crystal, space group, system, functional, remark, highest Γ-point phonon frequency [cm⁻¹], experimental value
O3-ScNaO2, #166, -2.4% uniaxial strain along [0001], PET-MAD-S 1.6+D3(BJ) (machine-learned potential), without LO-TO splitting, 547, -
silicon-I, -, -, PET-OMAD-S (machine-learned potential), without LO-TO splitting, 506, "highest zone-centre phonon = 520 cm⁻¹ (diamond cubic, single crystal, micro-Raman)"
CaLi6Cl8, #225, -, MACE-MPA-0 (machine-learned potential), without LO-TO splitting, 369, -
ordered W0.5Mo0.5, #65, -3% biaxial strain in the (001) plane, EAM (force field), without LO-TO splitting, 268, -
PtZrSi, #62, +1.5% biaxial strain in the (001) plane, MACE-MPA-0 (machine-learned potential), without LO-TO splitting, 324, -
ordered Si0.5Sn0.5, #166, +1% biaxial strain in the (11-20) plane, GFN1-xTB (tight binding), without LO-TO splitting, 469, -
CrSi2 (chromium disilicide), #181, -, r2SCAN, without LO-TO splitting, 490, "highest zone-centre phonon = 456 cm⁻¹ (the highest Raman-active mode, at 295 K, by Raman spectroscopy, on a single crystal)"
Al3Sc2YN6, #8, -, MACE-MPA-0 (machine-learned potential), without LO-TO splitting, 649, -